We ran LAK on orthorhombic ordered Ta0.5Nb0.5N (Imm2, orthorhombic) (-3% biaxial strain in the (100) plane) and found that its density of states within about 0.2 eV of the Fermi energy is 0.045 states/eV per atom.
When orthorhombic Co2Cs2P2O7 (Imm2, orthorhombic) is calculated with PBE+U, the volume is 17.9 Å³/atom.
We ran PET-MAD-S 1.6 (machine-learned potential) on wurtzite InP (P63mc) (at 1 GPa) (remark: without LO-TO splitting) and found that its maximum zone-center phonon frequency (no LO-TO splitting) is 329 cm⁻¹. Experimentally, InP (zinc blende, F-43m) at ambient pressure has a highest zone-centre phonon of 305 cm⁻¹ (single crystal, 300 K, Raman scattering).
When Nb2CB (R-3m) is calculated with SevenNet-l3i5 (machine-learned potential), the formation enthalpy is -0.58 eV/atom.
We ran PBE0 on WCr3O12 (Pm) and found that its calculated minimum direct energy gap is 3.129 eV.
We ran DFT (PBEsol) on rhombohedral ordered Mg0.5Zn0.5O (R-3m, rhombohedral) (-4.5% biaxial strain in the (0001) plane, other dimensions held) and found that its average distance from each atom to its closest neighbor is 2.045 Å, its shortest bond length from Zn to its first coordination sphere is 2.084 Å and its first-shell Zn bond distance (max.) is 2.084 Å.
When Ag6InSn (P4/mmm) (+2% biaxial strain in the (100) plane) is calculated with DFT-LDA (remark: doubtful), the density of states within about 0.2 eV of the Fermi energy is 0.270 states/eV per atom.
We ran DFT (PBEsol) on hexagonal PdNi (P-6m2, hexagonal) (remark: doubtful) and found that its mean carrier speed at the Fermi energy is 2.024 10⁵ m/s.
When tetragonal Ti3BaO6 (P4/mmm, tetragonal) is calculated with DFT (PBEsol) (remark: doubtful: it includes the strain energy of another functional's geometry), the formation enthalpy is -2.75 eV/atom.
We ran DFT (r2SCAN) on rhombohedral ZrCrCN (R3m, rhombohedral) (on the lattice of CrTiCN) and found that its magnetic moment per atom is 0.59 μ_B/atom.
We ran SevenNet-0 (machine-learned potential) on monoclinic Ta2ZrHfO8 (Pm, monoclinic) and found that its wavenumber of the lowest-lying optical phonon at the Brillouin zone centre (negative if imaginary) is 61.54 cm⁻¹.
We ran DFT (PBE) on monoclinic Ga3Sc4BN8 (Pm, monoclinic) (at 6 GPa) (remark: doubtful) and found that its reciprocal of the direction-averaged inverse hole effective mass is 1.511 m₀.
We ran SevenNet-l3i5 (machine-learned potential) on siderite (FeCO3) (R-3c) (+0.8% biaxial strain in the (0001) plane) and found that its volume is 10.3 Å³/atom. Measurements on unstrained FeCO3 (R-3c) find a volume of 9.76 Å³/atom (diffraction).
When trigonal AlGaNP (P3m1, trigonal) (-2% uniaxial strain along [11-20]) is calculated with DFT (PBEsol) (remark: without LO-TO splitting), the maximum zone-center phonon frequency (no LO-TO splitting) is 664 cm⁻¹.
We ran GW (G0W0 from PBE) on galena (PbS) (Fm-3m) and found that its calculated E_g is 0.54 eV. Experiment gives it a band gap of 0.4 eV (298 K).
We ran HSE06@PBE on monoclinic Al2GaIn2P5 (Cm, monoclinic) and found that its calculated E_g is 2.24 eV.
When cubic Ag2Li (Fd-3m, cubic) (+2% biaxial strain in the (001) plane) is calculated with DFT (PBE), the volume is 20.1 Å³/atom.
When orthorhombic SnZnMgO4 (Imma, orthorhombic) is calculated with rigid-ion Morse (force field), the wavenumber of the lowest-lying optical phonon at the Brillouin zone centre (negative if imaginary) is 105.2 cm⁻¹.
We ran DFT (r2SCAN) on trigonal Pb2ZrBa3O9 (P-3m1, trigonal) (remark: doubtful) and found that its reciprocal of the direction-averaged inverse hole effective mass is 0.829 m₀.
We ran GFN1-xTB (tight binding) on WS2 (P63/mmc) (+2.4% biaxial strain in the (0001) plane) and found that its total energy per atom referenced to zero strain is 13.95 meV atom⁻¹ and its average in-plane normal stress (+ tensile, − compressive) is 5.249 GPa.
When tetragonal NbZrO4 (P-4m2, tetragonal) is calculated with DFT-LDA, the density of states within about 0.2 eV of the Fermi energy is 0.637 states/eV per atom.
We ran PW91 on monoclinic Fe2CdSr3O6 (C2/m, monoclinic) (+1.6% biaxial strain in the (100) plane) and found that its volume is 14.8 Å³/atom.
We ran LAK on orthorhombic Sn2AuNi5 (Amm2, orthorhombic) (-4.5% uniaxial strain along [010]) and found that its density of states within about 0.2 eV of the Fermi energy is 0.500 states/eV per atom.
When rhombohedral ordered MoS1.5Se0.5 (R3m, rhombohedral) (-1% biaxial strain in the (0001) plane) is calculated with GFN1-xTB (tight binding) (remark: doubtful: it relaxed to a cell whose proportions differ from the given one's by over 8%), the calculated E_g is 0.88 eV. Experimentally, MoS1.5Se0.5 (alloy, P63/mmc) has an optical gap of 1.79 eV (1 layer, photoluminescence).
When tetragonal CuRuTa2 (P4mm, tetragonal) is calculated with DFT (PBEsol) (remark: without LO-TO splitting), the maximum zone-center phonon frequency (no LO-TO splitting) is 215 cm⁻¹.
We ran DFT (PBEsol) on hexagonal Pd5Ca (P6/mmm, hexagonal) (remark: without LO-TO splitting) and found that its maximum zone-center phonon frequency (no LO-TO splitting) is 282 cm⁻¹.
We ran PET-OMat-S (machine-learned potential) on tetragonal TiHfRu4Si4 (P4/mmm, tetragonal) and found that its wavenumber of the lowest-lying optical phonon at the Brillouin zone centre (negative if imaginary) is 50.75 cm⁻¹.
We ran DFT (PBE) on KScHf2O6 (Pmm2) (remark: doubtful) and found that its reciprocal of the direction-averaged inverse hole effective mass is 1.794 m₀.
When a free-standing 2D crystal of Sc5SbSe9 is calculated with LAK, the calculated E_g is 1.50 eV.
When VCo3 (I4/mmm) is calculated with MACE-MPA-0 (machine-learned potential), the modulus of rigidity (Hill average) is 105.8 GPa, the Hill-averaged Young's modulus is 273.9 GPa, the stiffness matrix element C11 is 319.2 GPa, the stiffness matrix element C12 is 177.1 GPa, the stiffness matrix element C13 is 171.8 GPa and the stiffness matrix element C33 is 311.2 GPa.
When monoclinic MnNdNa2P2 (C2/c, monoclinic) is calculated with DFT (PBE), the formation enthalpy is -0.50 eV/atom.
We ran r²SCAN+rVV10 on tetragonal ordered In0.5Ga0.5N (P4/mmm, tetragonal) and found that its volume is 11.2 Å³/atom.